With DFT-HSE06, we obtain for ordered In0.25Ga0.5Al0.25As (space group #38) (-1% [100] uniaxial strain) a unit-cell edge length a of 4.051 Å, a unit-cell parameter b of 8.186 Å, a unit-cell parameter c of 11.65 Å, a density of 4.994 g/cc, an average nearest-neighbor distance of 2.477 Å and a minimum first-shell distance around Ga of 2.445 Å.
Calculations on potassium metaborate (space group #122) with DFT-r2SCAN yield a unit-cell edge length a of 4.853 Å, a unit-cell parameter c of 6.796 Å, a density of 3.400 g/cc, an average nearest-neighbor distance of 1.789 Å and an average distance between K and its 26 nearest neighbours of 3.011 Å. Experiment gives KBO2 (R-3c) a density of 2.3 g/cm³ (298 K).
Calculations on PtCu2Al (space group #10) with DFT-r2SCAN yield a unit-cell edge length a of 4.355 Å, a unit-cell parameter b of 2.785 Å, a unit-cell parameter c of 4.541 Å, a density of 11.02 g/cc, an average nearest-neighbor distance of 2.585 Å and a lattice angle β of the conventional cell of 107.2 degrees.
With DFT-r2SCAN, we obtain for Ir2ZnAl (space group #139) a unit-cell edge length a of 4.234 Å, a unit-cell parameter c of 5.997 Å, a density of 14.73 g/cc, an average nearest-neighbor distance of 2.594 Å and an average distance between Al and its 8 nearest neighbours of 2.594 Å.
Calculations on HfGaAl (space group #51) with DFT-r2SCAN (remark: doubtful: the k-mesh, or the interpolation on it, may be too coarse) yield a unit-cell edge length a of 4.375 Å and a unit-cell parameter b of 3.137 Å.
Calculations on ZrS2 (space group R-3m) (+2% biaxial strain in the (0001) plane) with r²SCAN+D3(BJ) yield a unit-cell edge length a of 3.746 Å, a unit-cell parameter c of 35.00 Å, a density of 3.638 g/cc, an average nearest-neighbor distance of 2.579 Å, a minimum first-shell distance around Zr of 2.578 Å and a first-shell Zr bond distance (max.) of 2.579 Å. Measurements on unstrained ZrS2 (P-3m1) find a density of 3.82 g/cm³ (pycnometry).
With DFT-r2SCAN, we obtain for Bi2ScAlO6 (space group #146) (-0.75% (0001) biaxial strain) a unit-cell edge length a of 5.521 Å, a unit-cell parameter c of 13.96 Å, a density of 7.917 g/cc, an average nearest-neighbor distance of 2.004 Å, a minimum first-shell distance around Al of 1.885 Å and a first-shell Al bond distance (max.) of 1.966 Å.
With DFT-r2SCAN, we obtain for TaTiNb4Si4 (space group #83) (-0.5% (001) biaxial strain) a unit-cell edge length a of 6.653 Å, a unit-cell parameter c of 3.515 Å, a density of 7.609 g/cc, an average nearest-neighbor distance of 2.513 Å, a minimum first-shell distance around Si of 2.398 Å and a first-shell Si bond distance (max.) of 2.687 Å.
Calculations on HgGaSbTe (space group #160) with DFT-r2SCAN yield a unit-cell edge length a of 4.452 Å, a unit-cell parameter c of 22.31 Å, a density of 6.759 g/cc and an average nearest-neighbor distance of 2.684 Å.
With r²SCAN+D3(BJ), we obtain for gamma-SeO2 (space group Pmc21) a unit-cell edge length a of 5.088 Å, a unit-cell parameter b of 4.509 Å, a unit-cell parameter c of 14.78 Å, a density of 4.348 g/cc and an average nearest-neighbor distance of 1.683 Å. Experimentally, SeO2 (selenolite, P42/mbc) has a density of 4.16 g/cm³ (calculated from X-ray cell).
With DFT-r2SCAN, we obtain for Ba3In2O6 (space group #139) a unit-cell edge length a of 4.203 Å, a unit-cell parameter c of 21.65 Å, a density of 6.406 g/cc, an average nearest-neighbor distance of 2.253 Å, a minimum first-shell distance around Ba of 2.566 Å and a first-shell Ba bond distance (max.) of 2.780 Å. Experiment gives Ba3In2O6 (I4/mmm) a = 4.187, c = 21.704 Å (diffraction).
With DFT-r2SCAN, we obtain for KNaO (space group #129) a unit-cell edge length a of 3.966 Å, a unit-cell parameter c of 6.175 Å, a density of 2.669 g/cc, an average nearest-neighbor distance of 2.454 Å and an average distance between Na and its 4 nearest neighbours of 2.357 Å. As measured, it has a = 4.002, c = 6.214 Å (powder and single-crystal diffraction).
With DFT-HSE06, we obtain for NaGaAs (space group #12) (-2% (001) biaxial strain) a unit-cell edge length a of 9.569 Å, a unit-cell parameter b of 3.930 Å, a unit-cell parameter c of 7.412 Å, a density of 4.050 g/cc, an average nearest-neighbor distance of 2.630 Å and a minimum first-shell distance around As of 2.506 Å.
Calculations on ordered In0.125Ga0.875Se0.75S0.25 (space group #156) (+2% [11-20] uniaxial strain) with r²SCAN+D3(BJ) yield a unit-cell edge length a of 3.746 Å, a unit-cell parameter c of 31.97 Å, a density of 4.816 g/cc, an average nearest-neighbor distance of 2.443 Å, a minimum first-shell distance around Ga of 2.370 Å and a first-shell Ga bond distance (max.) of 2.607 Å.
With DFT-PBEsol, we obtain for α-Ga2O3 (space group R-3c) a unit-cell edge length a of 5.000 Å, a unit-cell parameter c of 13.45 Å, a density of 6.413 g/cc, an average nearest-neighbor distance of 1.931 Å and an average distance between Ga and its 6 nearest neighbours of 2.004 Å. In the lab, it shows a = 4.982, c = 13.439 Å (corundum) and a density of 6.44 g/cm³ (corundum, calculated from unit cell).
Calculations on BaAl2O4 (space group P6322) (+1.5% uniaxial strain along [1-100]) with DFT-HSE06 yield a unit-cell edge length a of 5.259 Å, a unit-cell parameter c of 8.869 Å, a density of 4.034 g/cc, an average nearest-neighbor distance of 1.909 Å, a minimum first-shell distance around Ba of 2.888 Å and a first-shell Ba bond distance (max.) of 3.055 Å. In experiments on unstrained BaAl2O4 (H2_8, P6322), a = 5.22, c = 8.78 Å. In experiments on unstrained BaAl2O4 (P63), the density is 3.99 g/cm³.
With HSE06+D3, we obtain for GaBrI2 (space group C2/m) (at 1.5 GPa) a unit-cell edge length a of 12.92 Å, a unit-cell parameter b of 7.319 Å, a unit-cell parameter c of 7.776 Å, a density of 4.561 g/cc, an average nearest-neighbor distance of 2.465 Å and a minimum first-shell distance around I of 2.460 Å.
With r²SCAN+D3(BJ), we obtain for AlGaTeSe2 (space group Cm) a unit-cell edge length a of 6.656 Å, a unit-cell parameter b of 3.844 Å, a unit-cell parameter c of 9.974 Å, a density of 5.103 g/cc, an average nearest-neighbor distance of 2.507 Å and an average nearest-neighbor distance for tellurium atoms of 2.548 Å.
With DFT-r2SCAN, we obtain for InGa2Al3As4Sb2 (space group #8) a unit-cell edge length a of 15.50 Å, a unit-cell parameter b of 4.167 Å, a unit-cell parameter c of 9.956 Å, a density of 4.716 g/cc, an average nearest-neighbor distance of 2.511 Å and a lattice angle β of the conventional cell of 105.9 degrees.
Calculations on Cd3Be3Se4Te2 (space group P3m1) with DFT-r2SCAN yield a unit-cell edge length a of 4.082 Å, a unit-cell parameter c of 20.52 Å, a density of 5.244 g/cc and an average nearest-neighbor distance of 2.410 Å.
With DFT-r2SCAN, we obtain for Ga5N4P (space group #160) a unit-cell edge length a of 3.300 Å, a unit-cell parameter c of 41.09 Å, a density of 5.601 g/cc and an average nearest-neighbor distance of 1.981 Å.
With DFT-r2SCAN, we obtain for BiTeF (space group #186) a unit-cell edge length a of 4.174 Å, a unit-cell parameter c of 11.10 Å, a density of 7.053 g/cc and an average nearest-neighbor distance of 2.699 Å.
With DFT-r2SCAN, we obtain for Al3PAsSb (space group P3m1) (+0.8% biaxial strain in the (11-20) plane) a unit-cell edge length a of 4.100 Å, a unit-cell parameter c of 10.12 Å, a density of 3.502 g/cc, an average nearest-neighbor distance of 2.463 Å, a minimum first-shell distance around P of 2.382 Å and a first-shell P bond distance (max.) of 2.474 Å.
With DFT-r2SCAN, we obtain for FeIr2 (space group #164) a unit-cell edge length a of 2.699 Å, a unit-cell parameter c of 6.472 Å, a density of 17.91 g/cc, an average nearest-neighbor distance of 2.609 Å and an average distance between Fe and its 12 nearest neighbours of 2.654 Å.